Computed values

ordered PbS0.8Se0.2 (space group I4/mmm, No. 139) by DFT-PBEsol (remark: without LO-TO splitting) → highest phonon wavenumber at q = 0 (without LO–TO splitting) 218 cm⁻¹
Th3P4-type trihafnium tetranitride, uniaxial strain ∥ [110]: -1.5% by GLLB-SC → calculated band gap Eg 2.23 eV; vs measured: unstrained Hf3N4 (I-43d): band gap 2.05 eV (soft X-ray absorption and emission spectroscopy)